{"formula": "Ni₂MgSn(110)", "sg": "Fm3̄m", "case": "12.9 Å slab", "xc": "PBE+rVV10L", "density of states within about 0.2 eV of the Fermi level [states/eV per atom]": 0.505}
{"formula": "ordered Hg₀.₅Zn₀.₅S", "sg": "P3m1", "xc": "PBE", "volume [Å³ per atom]": 23.5}
{"formula": "WMoS2Se2", "sg": "Pm", "xc": "PBE+D3(BJ)", "hole mass (harmonic mean over directions) [m_e]": 0.810}
{"formula": "ordered NiGe₀.₅Si₀.₅", "sg": "Pmc2₁", "xc": "PBEsol", "lattice constant a [Å]": 3.422, "lattice constant b [Å]": 5.628, "lattice constant c [Å]": 5.175, "density [g/cm³]": 7.267, "mean distance to the nearest neighbour [Å]": 2.290, "shortest distance between two atoms [Å]": 2.266}
{"formula": "Al2SeS", "sg": "P-6m2", "xc": "PBE+D3(BJ)", "lattice constant a [Å]": 3.639, "lattice constant c [Å]": 15.98}
{"formula": "tausonite (strontium titanate)", "case": "Sr_Ti⁰, 35-atom supercell, elemental reference states", "xc": "PBE", "formation energy [eV]": 8.98}
{"formula": "Li₅Sn₂(0001)", "sg": "R3̄m", "case": "13.2 Å slab", "xc": "PBE+SOC", "work function [eV]": 3.41}
{"formula": "cubic boron arsenide(110)", "case": "8.5 Å slab", "xc": "PET-OMAD-S (machine-learned potential)", "surface energy [J/m²]": 1.62}
{"formula": "Fe₄Co(001)", "sg": "I4/mmm", "case": "7.0 Å slab", "xc": "LDA", "net magnetic moment [μB per atom]": 2.47}
{"formula": "ordered Hf₀.₂₅Zr₀.₇₅Al₃", "sg": "Amm2", "xc": "PBEsol", "remark": "doubtful: it relaxed to a cell whose proportions differ from the given one's by over 8%", "density of states within about 0.4 eV of the Fermi level [states/eV per atom]": 0.288, "energy of mixing from ZrAl3 and HfAl3 in the Fmmm structure [meV/atom]": 0.039}
{"formula": "AlOCl", "sg": "Pmmn", "case": "sheet, 3 layers", "xc": "PBE+D3(BJ)", "calculated smallest direct gap [eV]": 5.966}
{"formula": "CaCu5-type LaCu₅", "sg": "P6/mmm", "xc": "PET-OMat-S (machine-learned potential)", "volume [Å³ per atom]": 15.9}
{"formula": "ferrous chloride", "sg": "R3̄m", "case": "nanosheet, thickness of 4 layers", "xc": "LDA", "net magnetic moment [μB per atom]": 1.33}
{"formula": "O3-type sodium chromium disulfide(112̄0)", "sg": "R3̄m", "case": "7.1 Å slab", "xc": "PBEsol", "largest spin moment on one atom [μB]": 2.917}
{"formula": "HfZrTi₂N₂", "sg": "Cmmm", "xc": "PBEsol", "density of states within about 0.4 eV of the Fermi level [states/eV per atom]": 0.509}
{"formula": "BaPbTi₂O₆", "sg": "I4mm", "case": "Zr_Ti, 1 out of 6", "xc": "PBEsol", "calculated widest gap near the Fermi level [eV]": 1.904, "calculated gap between filled and empty levels [eV]": 1.904}
{"formula": "CdZn₃S₂Se₂(112̄0)", "sg": "P3m1", "case": "10.0 Å slab", "xc": "PBE0@PBE", "calculated band gap [eV]": 3.31}
{"formula": "ZnSnO3", "sg": "C2/m", "xc": "PBEsol", "shear modulus (Hill average) [GPa]": 46.06, "Young's modulus (Hill average) [GPa]": 123.5}
{"formula": "ordered Zr₀.₅Ti₀.₅Si₂", "sg": "P2₁/m", "xc": "optB88-vdW", "density of states within about 0.4 eV of the Fermi level [states/eV per atom]": 0.280}
{"formula": "Co₂NiSi₆(001)", "sg": "Immm", "case": "11.2 Å slab", "xc": "PBE", "density of states within about 0.2 eV of the Fermi level [states/eV per atom]": 0.448}
{"formula": "CoCu(112̄0)", "sg": "P6̄m2", "case": "6.1 Å slab", "xc": "EAM (force field)", "surface energy [J/m²]": 1.97}
{"formula": "Ti2NbN3", "sg": "I4/mmm", "xc": "PBE", "density of states within about 0.2 eV of the Fermi level [states/eV per atom]": 0.427}
{"formula": "ordered AlTe₀.₅Se₀.₅", "sg": "R3m", "case": "nanosheet, number of layers: 1", "xc": "PBE+D3(BJ)", "cleavage energy [J/m²]": 0.29}
{"formula": "AgBiSCl₂", "sg": "Cmcm", "xc": "PBEsol", "lattice constant a [Å]": 3.985, "lattice constant b [Å]": 13.56, "lattice constant c [Å]": 8.610, "density [g/cm³]": 5.993, "mean distance to the nearest neighbour [Å]": 2.627, "mean distance from S to its 4 nearest neighbours [Å]": 2.550, "experimental value": "a = 3.971, b = 13.712, c = 8.824 Å (diffraction, on the paper's own axes)"}
{"formula": "cuprite-type silver oxide", "xc": "RPBE", "remark": "doubtful: the gap is so narrow that the bands may be crossed or inverted", "calculated band gap [eV]": 0.10, "experimental value": "band gap 1.2 eV (approximate value)"}
{"formula": "W₂MoSi₆(001)", "sg": "Fmmm", "case": "13.6 Å slab", "xc": "PBEsol", "surface energy [J/m²]": 2.57}
{"formula": "tetragonal rutile vanadium dioxide(100)", "case": "6.9 Å slab", "xc": "PBE", "surface energy [J/m²]": 0.53}
{"formula": "Cs₂SrPbF₆", "sg": "Fm3̄m", "xc": "LDA", "calculated band gap [eV]": 4.68}
{"formula": "BiGaTe3", "sg": "C2/m", "xc": "r²SCAN", "calculated band gap [eV]": 0.00}
{"formula": "LaH₂F", "sg": "P6/mmm", "case": "V_F⁰, 32-atom supercell", "xc": "PBEsol", "mean outward shift of the defect site's first shell of neighbours [Å]": 0.045, "largest shift of a host atom [Å]": 0.417}
{"formula": "BSbO4", "sg": "I-4", "case": "(100) surface, 12.0 Å film", "xc": "r²SCAN", "surface energy [J/m²]": 1.25}
{"formula": "gallium telluride", "sg": "R3m", "case": "nanosheet, thickness of 2 layers", "xc": "HSE06@PBE", "remark": "doubtful", "ionization potential [eV]": 5.13, "experimental value": "GaTe (C2/m): ionisation energy 4.95 eV"}